K2Pt3Te4 (Fmmm)
functional: DFT (r2SCAN)
atomic volume: 30.8 Å³/atom

SnTiS2Se2 (Imm2, #44)
functional: PET-OMAD-S (machine-learned potential)
atomic volume: 22.6 Å³/atom

CaYIr4 (F-43m), +1% biaxial strain in the (001) plane
functional: HISS
atomic volume: 17.7 Å³/atom

FeB-type titanium monosilicide (Pnma, #62)
functional: revTPSS
atomic volume: 14.5 Å³/atom

Sr2CAs2ClBr (Cm, #8)
functional: OFR2
atomic volume: 28.7 Å³/atom

chalcopyrite copper indium sulfide (I-42d, #122)
functional: DFT-PBEsol
atomic volume: 20.8 Å³/atom
experiment: volume = 21.04 Å³/atom (diffraction)

PtRuCuAl3 (Pmm2)
functional: vdW-DF-cx
atomic volume: 16.1 Å³/atom

BaLaNO (Cm)
functional: MACE-MPA-0+D3(BJ) (machine-learned potential)
atomic volume: 19.5 Å³/atom

ZrZnAl2 (P4/mmm)
functional: DFT (r2SCAN)
atomic volume: 16.7 Å³/atom

ZrBi2CaO6 (R3, #146)
functional: r2SCAN+D3(BJ)
atomic volume: 14.8 Å³/atom

AuRuOsSc3 (I4/mmm, #139)
functional: HSEsol
atomic volume: 16.8 Å³/atom

AuCa2 (Cmce, #64), +0.5% uniaxial deformation along [100]
functional: rMS-RPBEl
atomic volume: 36.1 Å³/atom

Ta4C (I41/amd, #141)
functional: hybrid DFT (HSE06)
atomic volume: 15.6 Å³/atom

hcp tin (P63/mmc, #194)
functional: DFT-PBEsol
atomic volume: 26.2 Å³/atom
experiment: Sn (I41/amd): volume = 27.05 Å³/atom (diffraction)

Ge2BiSbTe5 (Cm, #8)
functional: DFT-PBEsol
atomic volume: 30.7 Å³/atom

ordered Cd0.75Hg0.25Se0.25Te0.75 (Amm2, #38)
functional: DFT (r2SCAN)
atomic volume: 27.7 Å³/atom

lanthanum yttrium oxide (P-3m1, #164), -1% uniaxial deformation along [0001]
functional: DFT (r2SCAN)
atomic volume: 14.9 Å³/atom

Sn2In (Pnnm, #58)
functional: DFT (r2SCAN)
remark: doubtful: it relaxed to a cell whose proportions differ from the given one's by over 8%
atomic volume: 30.6 Å³/atom

hexagonal-diamond germanium (P63/mmc, #194), -1.5% uniaxial deformation along [1-100]
functional: DFT-PBEsol
atomic volume: 22.6 Å³/atom
experiment: unstrained Ge (Fd-3m): volume = 22.64 Å³/atom (298 K, diffraction)

wolframite indium tantalate (P2/c, #13)
functional: PET-OMat-S+D3(BJ) (machine-learned potential)
atomic volume: 12.3 Å³/atom
experiment: volume = 11.98 Å³/atom (diffraction)

ordered LuAl0.5Ga0.5N2 (C2/m, #12)
functional: DFT-PBEsol
atomic volume: 11.0 Å³/atom

HgAcO6I (P312, #149), (0001) plane strained biaxially by +1.5%
functional: r2SCAN+D3(BJ)
atomic volume: 15.7 Å³/atom

InHf4MgN2 (P-6m2, #187)
functional: PET-MAD-S 1.6 (machine-learned potential)
atomic volume: 17.0 Å³/atom

CuMoZr2 (P4/mmm, #123)
functional: hybrid DFT (HSE06)
atomic volume: 18.1 Å³/atom

CdNb2C (P63/mmc, #194)
functional: hybrid DFT (HSE06)
atomic volume: 15.6 Å³/atom

Ru2CoAl3 (Cmmm)
functional: DFT-PBEsol
atomic volume: 12.6 Å³/atom

BP (P-6m2)
functional: GFN1-xTB (tight binding)
atomic volume: 15.9 Å³/atom
experiment: BP (F-43m): volume = 11.77 Å³/atom (diffraction)

potassium tellurate (I4/mmm, #139)
functional: DFT-PBEsol
atomic volume: 15.0 Å³/atom
experiment: K2TeO4 (Pnma): volume = 18.52 Å³/atom (diffraction)

ordered Sc0.5In0.5YN2 (C2/m, #12)
functional: PET-OMat-S+D3(BJ) (machine-learned potential)
atomic volume: 13.2 Å³/atom

Zr2HfS3Se3 (P3m1, #156)
functional: rVV10
atomic volume: 24.4 Å³/atom

magnesium orthosilicate (I-42d, #122), under an applied pressure of 1.5 GPa
functional: DFT (LDA)
atomic volume: 10.4 Å³/atom
experiment: Mg2SiO4 (Pnma) at ambient pressure: volume = 10.37 Å³/atom (diffraction)

cubic distrontium silicide
functional: vdW-DF-cx
atomic volume: 36.0 Å³/atom
experiment: Sr2Si (Pnma): volume = 33.35 Å³/atom (diffraction)